Computed values

1. 2H-carborundum, +0.75% biaxial strain in the (0001) plane: GFN1-xTB (tight binding) atomic volume 11.5 Å³/atom [observed: unstrained SiC (P63mc): volume 10.34 Å³/atom (diffraction)]
2. tetragonal FeCoGa2 (P4/mmm, no. 123), -3.6% uniaxial strain along [110], other dimensions held: PBE magnetic moment per atom 0.10 μ_B/atom
3. SiSn (Pmma): GFN1-xTB (tight binding) atomic volume 26.9 Å³/atom
4. InAlZnO4 (R3m): HSEsol calculated energy band gap 3.54 eV
5. L10 MnGa (P4/mmm, no. 123), at 3 GPa: LDA magnetic moment per atom 1.21 μ_B/atom
6. Bh CoPt (P-6m2): PBE DOS near E_F (about ±0.2 eV) 0.963 states/eV per atom, ⟨v_F⟩ 3.784 10⁵ m/s, spin polarisation near the Fermi level -62.85 %, largest local magnetic moment (spin contribution) 1.938 μB [observed: CoPt (P4/mmm): ordered moment 1.7 μB (for Co, on a powder)]
7. hexagonal lead monosulfide (P63/mmc, no. 194): PW91 calculated energy band gap 0.00 eV [observed: PbS (phase not stated): band gap 0.4 eV (298 K, depends on assumed effective masses, p-n junction measurements)]
8. tetragonal Ge4Se3Te (P4mm, no. 99): rev-vdW-DF2 minimum optical phonon frequency ω_min at the Γ point (imaginary modes negative) -62.50 cm^-1
9. orthorhombic In6P5As (Pmm2, no. 25): LDA atomic volume 25.3 Å³/atom
10. orthorhombic Mn2SnS4 (Cmmm, no. 65), +2.4% biaxial strain in the (001) plane, other dimensions held: PBEsol (remark: doubtful) DOS near E_F (about ±0.2 eV) 0.062 states/eV per atom
11. trigonal CdZnSSe (P3m1, no. 156): LDA atomic volume 22.9 Å³/atom
12. Hf3Zr3C4 (P3m1): r²SCAN mass per unit volume 9.199 g/cm3, nearest-neighbor distance averaged over all atoms 2.253 angstrom, a-axis lattice constant 3.295 angstrom, lattice constant c 16.45 angstrom, first-shell ⟨d⟩ at the Zr site 2.313 angstrom
13. tetragonal BaCrSb2 (I4/mmm, no. 139): PBE DOS near E_F (about ±0.2 eV) 0.717 states/eV per atom, largest local magnetic moment (spin contribution) 3.849 μB
14. tetragonal ZrHfO4 (P-4m2, no. 115), at 9 GPa: PBE (remark: doubtful) direction-averaged hole mass m_h (harmonic mean) 1.201 m_e
15. trigonal Ga2PAs (P3m1, no. 156): PET-OMat-S (machine-learned potential) (remark: without LO-TO splitting) maximum zone-center phonon frequency (no LO-TO splitting) 331 cm^-1
16. trigonal Cd6S3Se2Te (P3m1, no. 156), +1.5% biaxial strain in the (0001) plane, other dimensions held: PBE strain energy E_s 3.707 meV atom⁻¹, mean in-plane normal stress in the tension-positive convention 1.490 GPa
17. orthorhombic diindium trioxide (Pbca, no. 61): SevenNet-0 (machine-learned potential) atomic volume 13.1 Å³/atom [observed: In2O3 (R-3c): volume 12.61 Å³/atom (diffraction)]
18. NdMnAl4 (Cmcm): PBE a-axis lattice constant 4.170 angstrom, b 16.17 angstrom, lattice constant c 6.651 angstrom
19. SiAl7 (P4/mmm): r²SCAN formation energy from the elements 0.07 eV/atom
20. monoclinic SnGeSi6 (Pm, no. 6): GW (G0W0 from PBE) (remark: doubtful: the step to a band edge, which was taken from another method's bands, may not hold here) calculated minimum direct band gap 0.762 eV
21. tetragonal BaAl2HfO6 (P4/mmm, no. 123): r2SCAN+rVV10 average electron effective mass 0.57 m_e
22. MnCoB2 (Pmn21), +1.6% uniaxial strain along [100]: revPBE magnetic moment per atom 0.49 μ_B/atom [observed: unstrained Co0.5Mn0.5B (alloy, Pnma): saturation moment per atom 0.4245 μB (VSM)]
23. orthorhombic LaYCo10 (Pmmm, no. 47): PBE magnetic moment per atom 1.18 μ_B/atom
24. monoclinic SrNiGe2O6 (C2/c, no. 15): r²SCAN largest local magnetic moment (spin contribution) 1.710 μB